crystal	symmetry	case	measured	functional	remark	result
hexagonal Ti3Sn	-	-	-	r2SCAN+SOC	doubtful: it includes the strain energy of another functional's geometry	formation energy from the elements -0.3 eV/atom
W2Ru3Co3	P-6m2	neutral vacancy on the W sublattice (site 1 of 2), simulation box of 24 atoms	-	HISS	-	D(E) averaged from about 0.4 eV below to about 0.4 eV above EF 0.433 states/eV per atom; spin polarization P close to the Fermi level -9.56 %; total spin magnetic moment of the cell 17.09 μ_B; highest spin moment of any atom 2.017 μ_B
Mg3Hf2	R-3m	neutral vacancy on the Hf sublattice, simulation box of 35 atoms	-	PBEsol	-	D(E) averaged from about 0.4 eV below to about 0.4 eV above EF 0.669 states/eV per atom
IrAl2	P-62m	(10-10) facet, 12.3 Å thick film	-	r2SCAN	-	D(E) averaged from about 0.2 eV below to about 0.2 eV above EF 0.320 states/eV per atom
Sr3PtAlIn2Sn2	Amm2	-	-	LDA	-	D(E) averaged from about 0.4 eV below to about 0.4 eV above EF 0.464 states/eV per atom
ordered Mg0.25Zn0.75S	I-42m	Se at the S position, site fraction 1/16	Mg0.25Zn0.75S (alloy, P63mc): band gap 3.95 eV (film, 300 K, optical transmission)	HSE06	doubtful	calculated largest Eg near the Fermi energy 3.540 eV
Ir6Al2B	Fm-3m	(111) facet, 4.5 Å thick film	-	r2SCAN	-	electron work function 5.5 eV
LiTl2TiCl6	R-3	neutral vacancy on the Li sublattice, simulation box of 40 atoms	-	r2SCAN	-	mean outward NN displacement Δr around the defect 0.045 Å; largest displacement magnitude among host-lattice atoms 0.180 Å
ordered W0.6Mo0.4S2	Cm	isolated sheet, 2 monolayers	-	HSE06+D3(BJ)	-	calculated minimum direct energy gap 2.155 eV
AlB2N3	P6_3/mcm	isolated sheet, 5 monolayers	-	HSE06	-	calculated minimum direct energy gap 4.485 eV
Hf2Zn	I4/mmm	(100) facet, 8.0 Å thick film	-	PET-OMat-S (machine-learned potential)	-	surface energy σ 1.8 J/m²
Pd2AgZn	Fm-3m	Pt at the Pd position, site fraction 1/16	-	MACE-MPA-0 (machine-learned potential)	-	energy of substitution 0.2 eV
Ca4GeSe5	I4	-	-	optB88-vdW	doubtful: it includes the strain energy of another functional's geometry	formation energy from the elements -1.9 eV/atom
Ni3AuO	Pm-3m	-	-	HSE06	-	D(E) averaged from about 0.4 eV below to about 0.4 eV above EF 0.390 states/eV per atom
Pt3In2	P6_3/mmc	-	-	MS1	doubtful	D(E) averaged from about 0.4 eV below to about 0.4 eV above EF 0.220 states/eV per atom
Ag3PTe4	Pmn21	(100) surface, 13.0 Å film	-	HSE06	-	mean nearest-neighbour (NN) spacing 2.600 Å; film thickness (nucleus to nucleus) 12.37 Å; separation of the closest pair of atoms 2.471 Å